Formula & Symmetry & Case & Theory & Remark & Work function Φ [eV] & expt. \\
\hline
Ru2Rh & C2/c & (001) surface, 4.2 Å film & r2SCAN & - & 5.11 & - \\
TiPtSi2 (titanium platinum silicide) & Pmn2_1 & (1 0 0) surface plane, 8.1 Å thick film & PBEsol & - & 4.49 & - \\
InSbTe3 & R3m & isolated sheet, 2-layer & PBE+D3(BJ) & doubtful & 5.09 & - \\
Ti-Nb-Ru compound Ti4NbRu5 & P4/m & (1 0 1) surface plane, 8.4 Å thick film & r²SCAN+rVV10 & - & 3.83 & - \\
CoNi2 & P-3m1 & (0001) surface, 12.0 Å film & r2SCAN & - & 4.74 & - \\
Mo & - & slab cut parallel to the (111) plane, ~13 Å thick & PBE & - & 3.97 & - \\
Pd-Au compound PdAu & - & slab cut parallel to the (11-20) plane, t_film ≈ 7 Å, surface ∥ parent {110}_cubic, outermost Pd → Ag & PBEsol & - & 4.90 & - \\
HfN & P63/mmc & (10-10) surface, 5.4 Å film & r2SCAN & doubtful & 4.01 & HfN (Fm-3m): work function = 3.7 eV \\
MnSe2 (manganese selenide) & - & slab cut parallel to the (001) plane, ~9 Å thick & r2SCAN & not the ground state & 4.79 & - \\
Pt-Sn compound PtSn4 & Ccce & (0 0 1) surface plane, 12.8 Å thick film & PBEsol & - & 4.30 & PtSn4 (orthorhombic PtSn4, Ccce): work function = 4.7 eV (film, (010) face, photoemission secondary electron cut-off) \\
SrFe2As2 & I4/mmm & (101) surface, 7.5 Å film & r2SCAN & doubtful & 3.49 & - \\
Mo-Ni compound MoNi3 & Pmmn & (1 0 0) surface plane, 6.4 Å thick film & PBE & - & 4.94 & - \\
LaFeSi (lanthanum iron silicide) & P4/nmm & (1 0 0) surface plane, 8.1 Å thick film & PBE & doubtful & 2.84 & LaFeSi (P4/nmm): work function = 3.2 eV (powder) \\
Hf4ZnSi (hafnium zinc silicide) & I422 & (1 0 0) surface plane, 9.9 Å thick film & PBE & - & 3.08 & - \\
LiAuSn & P63/mmc & (11-20) surface, 7.1 Å film & PBE & - & 4.22 & - \\
θ-TaN & P-6m2 & (11-20) surface, 7.3 Å film & PBEsol & - & 4.48 & TaN (phase not stated): work function = 4.3 eV (film, approximate, gate metal) \\
bcc In(1 1 1) & - & 5.5 Å thick film & PBE & - & 4.07 & In (I4/mmm): work function = 4.1 eV \\
C & - & isolated sheet & PBEsol & doubtful & 4.31 & - \\
B1 ZrN(0 0 1) & - & 20.5 Å thick film & PBE & - & 2.25 & ZrN (Fm-3m): work function = 3.9 eV \\
W & - & slab cut parallel to the (111) plane, approximately 7 Å thick, with Au on the outermost W sites & optB86b-vdW & - & 5.05 & - \\
4H-Au & P63/mmc & (0001) surface, 7.2 Å film & PBEsol & - & 5.40 & Au (Fm-3m): work function = 5.1 eV (photoelectric) \\
Al & Fm-3m & (001) surface, 4.0 Å film & r²SCAN+D3(BJ) & doubtful: the result may have an error that comes from the set-up or the analysis & 4.37 & work function = 4.41 eV (fcc, (001) face) \\
Mn-Ga compound MnGa & - & slab cut parallel to the (110) plane, t_film ≈ 9 Å, surface ∥ parent {100}_cubic, outermost Ga → Al & LDA & - & 4.63 & - \\
LaAsTe(0 1 0) & Pnma & 6.2 Å thick film & PBEsol & - & 3.92 & - \\